Simulation summary

Task: estimate the HSE12 result for nickel gallium sulfide (NiGa₂S₄) (#12).
Answer: net magnetic moment 0.00 μB/atom

Task: estimate the DFT-PBEsol result for Mo₄Cu (#87).
Answer: calculated band gap 0.00 eV

Task: estimate the HISS+SOC result for CsIBr₆ (#166).
Answer: calculated band gap 1.61 eV

Task: estimate the DFT-HSE06 result for BaZn₂N₂ (#164).
Answer: volume 14.7 Å³/atom

Q: What does AM05 give for Hf₃Mn₂In (#65)?
A: The density of states within about 0.2 eV of the Fermi level is 0.775 states/eV per atom.

Task: estimate the DFT-PBEsol result for Rb2K3LiO2Te (Pmm2) (remark: doubtful).
Answer: static dielectric constant 7.8

Q: What does DFT-r2SCAN give for NbCo (#10)?
A: The density is 9.069 g/cm³, the mean distance to the nearest neighbour is 2.586 Å, the lattice constant a is 4.652 Å, the lattice constant b is 2.738 Å, the lattice constant c is 6.818 Å and the β of the conventional cell is 106.2 °.

Q: What does DFT-HSE06 give for Ta₂VMo (#225)?
A: The formation energy is -0.08 eV/atom.

Q: What does DFT-r2SCAN give for PbGe₈Si₃ (#156) (at p = 4 GPa) (remark: without LO-TO splitting)?
A: The highest zone-center phonon frequency is 410 cm-1.

Q: What does DFT-PBEsol give for Ti2PdAgAl2 (P-6m2)?
A: The volume is 15.5 Å³/atom.

Q: What does vdW-DF3-opt1 give for scheelite-type BaMoO4 (I41/a) (+1.5% biaxial strain in the (001) plane, other dimensions held)?
A: The energy relative to the unstrained cell is 3.228 meV/atom and the mean in-plane stress, positive in tension is 2.228 GPa.

Task: estimate the optB86b-vdW+U result for MnCu2SiS4 (Pmn21).
Answer: net magnetic moment 0.62 μB/atom

Q: What does DFT-r2SCAN give for ScGa2Al2N5 (R3m) (+0.5% biaxial strain in the (0001) plane)?
A: The lowest optical phonon at the zone centre (negative if imaginary) is 67.72 cm⁻¹.

Q: What does PET-OMat-S (machine-learned potential) give for silver diphosphide (AgP₂) (#14) ((100) in-plane biaxial strain of -1%)?
A: The mean lattice thermal conductivity at 300 K is 0.957 W/(m K) and the mean lattice thermal conductivity at 300 K with a single isotope of each element is 0.957 W/(m K).
Measurements on unstrained AgP2 (P21/c) find a thermal conductivity of 1.2 W/(m K) (polycrystal, 295 K, less the electrons' part, lattice part of the measured thermal conductivity).

Q: What does PET-OMat-S (machine-learned potential) give for Ga₂AlIn₂N₅ (#160)?
A: The lowest optical phonon at the zone centre (negative if imaginary) is 61.74 cm⁻¹.

Task: estimate the optB86b-vdW result for As₄Se₃O₄ (#38).
Answer: density of states within about 0.4 eV of the Fermi level 0.090 states/eV per atom

Task: estimate the r2SCAN+D3(BJ) result for CaMgBiI (R-3m).
Answer: lowest optical phonon at the zone centre (negative if imaginary) 34.04 cm⁻¹

Q: What does DFT-r2SCAN give for Hf₂CoPtGe₂ (#156)?
A: The density of states within about 0.2 eV of the Fermi level is 0.445 states/eV per atom, the Drude plasma energy (mean over directions) is 2.664 eV, the Drude plasma energy (in the basal plane) is 2.976 eV, the Drude plasma energy (along c) is 1.890 eV, the resistivity times mean free path, ρλ (mean over directions) is 24.90 10⁻¹⁶ Ω m² and the resistivity times mean free path, ρλ (in the basal plane) is 20.43 10⁻¹⁶ Ω m².

Task: estimate the DFT-HSE06 result for BaIn₄Bi₂ (#12) (remark: without LO-TO splitting).
Answer: highest zone-center phonon frequency 129 cm-1

Task: estimate the DFT-HSE06 result for Mn₃ZnC (#221) ((110) in-plane biaxial strain of -1.2%).
Answer: volume 13.2 Å³/atom

Q: What does DFT-r2SCAN give for IGZO (InGaZnO₄) (#160) (+1.5% axial strain along [11̄00] at fixed cross-section)?
A: The energy relative to the unstrained cell is 2.139 meV/atom and the uniaxial stress, positive in tension is 3.882 GPa.

Task: estimate the PET-MAD-S 1.6 (machine-learned potential) result for Pb₄CdTe₂Se₃ (#8) (remark: doubtful: the cell and its end members may not have kept one structure).
Answer: energy of mixing from Pb4CdTe5 and Pb4CdSe5 in the I4/m structure 13.91 meV/atom

Task: estimate the DFT-HSE06 result for Ga₂Al₃P₅ (#119) (at p = 3 GPa) (remark: without LO-TO splitting).
Answer: highest zone-center phonon frequency 496 cm-1

Task: estimate the HSE03 result for TiMo₅ (#65).
Answer: lowest optical phonon at the zone centre (negative if imaginary) 197.4 cm⁻¹

Q: What does mBEEF give for Sn4Se5S3 (Cm)?
A: The calculated band gap is 0.99 eV.

Task: estimate the DFT-HSE06 result for CrNi₂ (#63).
Answer: formation energy 0.55 eV/atom

Q: What does DFT-r2SCAN give for Gd3GaO (P-4m2) (on the lattice of Gd3AlO)?
A: The density of states within about 0.4 eV of the Fermi level is 0.555 states/eV per atom and the largest spin moment on one atom is 7.101 μB.

Task: estimate the WC result for SrIn₄Bi₂ (#12) (using the BaIn₄Bi₂ cell parameters).
Answer: calculated band gap 0.00 eV

Q: What does DFT-HSE06 give for Ni3Sn (P63/mmc) (+0.8% biaxial strain in the (10-10) plane)?
A: The volume is 12.6 Å³/atom.
As measured, unstrained Ni3Sn (P63/mmc) has a volume of 12.89 Å³/atom (diffraction).

Task: estimate the DFT-r2SCAN result for zinc monoarsenide (ZnAs) (#61) (uniaxial strain ∥ [010]: -1.6%).
Answer: lowest optical phonon at the zone centre (negative if imaginary) 56.51 cm⁻¹, mean lattice thermal conductivity at 300 K 3.321 W/(m K) and mean lattice thermal conductivity at 300 K with a single isotope of each element 3.337 W/(m K)
Experimentally, unstrained ZnAs (Pbca) has a thermal conductivity of 2 W/(m K) (295 K, total conductivity measured at 2-400 K).

Task: estimate the DFT-r2SCAN result for MgAg2Zn3 (P6/mmm) (remark: without LO-TO splitting).
Answer: highest zone-center phonon frequency 264 cm-1

Q: What does DFT-HSE06 give for Au₅Cd (#189)?
A: The density of states within about 0.2 eV of the Fermi level is 0.231 states/eV per atom.